| crystal | symmetry | system | theory | remark | result | observed |
|---|---|---|---|---|---|---|
| Pb2TeO5 | C2/c | - | SevenNet-0 (machine-learned potential) | - | V/N 15.5 Å³/atom | volume 14.66 Å³/atom (diffraction) |
| rhombohedral AuAsO2 | R-3m | - | MACE-MPA-0 (machine-learned potential) | - | Hill-averaged shear modulus G_H 26.59 GPa; isotropic Young's modulus in the Voigt–Reuss–Hill (VRH) scheme 72.53 GPa; second-order elastic constant C11 112.9 GPa; second-order elastic constant C12 60.30 GPa; second-order elastic constant C13 75.42 GPa; second-order elastic constant C33 181.1 GPa | - |
| monoclinic ZnAl | Cm | biaxially strained by +1% in the (001) plane | DFT-PBE | - | density of electronic states g(E) within roughly 0.2 eV on either side of the Fermi level 0.312 states/eV per atom; ΔE vs. the undeformed cell 0.294 meV per atom; average in-plane stress (σ_xx + σ_yy)/2 (tensile > 0) 0.501 GPa | - |
| Ga4TeSeS2 | - | atomically thin sheet | DFT (LDA) | - | average electron effective mass 0.19 mₑ | - |
| monoclinic Mg3ZnCd2S3Se3 | Cm | +3% [010] uniaxial strain, lateral dimensions fixed | DFT-PBEsol | - | computed direct gap E_g,dir 1.430 eV | - |
| monoclinic In4PAs2Sb | Pm | - | DFT-PBE | doubtful | Debye temperature from elastic constants 229.8 K | - |
| tetragonal Ti2PtCo | P4/mmm | - | RPBE | - | V/N 14.9 Å³/atom | - |
| BaAl2ZrO6 | R32 | - | MACE-MPA-0 (machine-learned potential) | - | V/N 11.2 Å³/atom | - |
| galena (lead sulphide) | - | - | AM05 | - | Hill-averaged Poisson ratio 0.264; polycrystalline longitudinal elastic wave velocity v_l 3.673 km s⁻¹; transverse wave speed c_T in a polycrystalline solid 2.082 km s⁻¹; Debye temperature from elastic constants 233.1 K | Poisson's ratio 0.27 (295 K, Voigt-Reuss-Hill average of measured elastic constants), longitudinal speed of sound 3450 m/s, or 3.45 km/s (300 K, ultrasonic pulse-echo), transverse speed of sound 1900 m/s, or 1.9 km/s (300 K, ultrasonic pulse-echo), Debye temperature 228 K |
| PdSb | P63/mmc | started as wurtzite | SCAN | doubtful: it includes the strain energy of another functional's geometry | energy relative to the P63/mmc phase 266.6 meV per atom | - |
| bcc titanium | - | at 20 gigapascals | DFT (LDA) | - | density of electronic states g(E) within roughly 0.2 eV on either side of the Fermi level 1.618 states/eV per atom; Fermi velocity averaged over the Fermi surface 3.834 10⁵ m/s | - |
| cubic perovskite caesium manganese fluoride | - | - | DFT-PBEsol | not the ground state; doubtful | volumetric mass density 5.064 g/cm3; average nearest-neighbour interatomic distance 2.336 Å; ⟨d⟩ from the Mn site to its 6 NNs 2.157 Å | - |